Simulation summary

Within MACE-MPA-0 (machine-learned potential), tetragonal BaTiO3 (P4mm) (-1% uniaxial strain along [001]) (remark: without LO-TO splitting) is found to have a top zone-centre optical mode of 539 cm-1. As measured, unstrained BaTiO3 (P4mm) has a highest zone-centre phonon of 515 cm⁻¹ (single crystal, Raman).

Ag₃In (No. 164) was studied in DFT-r2SCAN, where its lowest zone-center optical phonon frequency (negative if imaginary) equals 45.22 cm-1.

Within HSE06@PBE, rutile germania (No. 136) (under uniaxial strain of +1.5% in the [001] direction) is found to have a theoretical direct gap Eg,dir of 3.254 eV. Measurements on unstrained GeO2 (rutile, P42/mnm) find a band gap of 4.68 eV (10 K, optical absorption).

Within DFT-PBEsol, PbSiC2 (P-4m2) is found to have a theoretical direct gap Eg,dir of 0.943 eV.

Within DFT-r2SCAN, TiWSi₄ (No. 38) (biaxially strained by -3.6% in the (001) plane, cell otherwise fixed) is found to have a mean nearest-neighbor separation of 2.476 angstrom, a minimum distance from W to its nearest neighbors of 2.534 angstrom and a longest W bond length in the first coordination shell of 2.690 angstrom.

GaAl₂N₃ (No. 156) (+2% (112̄0) biaxial strain) was studied in DFT-PBEsol, where its volume equals 11.1 A^3/atom.

Within HSE06@PBE, zirconium molybdate (ZrMo₂O₈) (No. 164) (-1.5% (0001) biaxial strain) is found to have a theoretical direct gap Eg,dir of 4.976 eV.

Within DFT-PBEsol, SiGe₅N₈ (No. 6) (-1.5% [010] uniaxial strain, lateral dimensions fixed) is found to have an average electron effective mass of 0.30 m_e.

Within DFT-PBEsol, CuCrTe₂ (No. 115) (under uniaxial strain of +1% in the [100] direction) is found to have a volume of 26.1 A^3/atom.

Ta₂CN (No. 187) was studied in DFT-PBE, where its density of states within about 0.4 eV of the Fermi energy equals 0.490 states/eV per atom.

Within rev-vdW-DF2, NbPt₂Se₆ (No. 164) ([11̄00], [0001] shear strain component = +1.8%) is found to have a mean nearest-neighbor separation of 2.559 angstrom, a minimum distance from Pt to its nearest neighbors of 2.512 angstrom and a longest Pt bond length in the first coordination shell of 2.521 angstrom.

Mg4GeSiO8 (P3m1) was studied in DFT-PBE, where its volume equals 11.1 A^3/atom.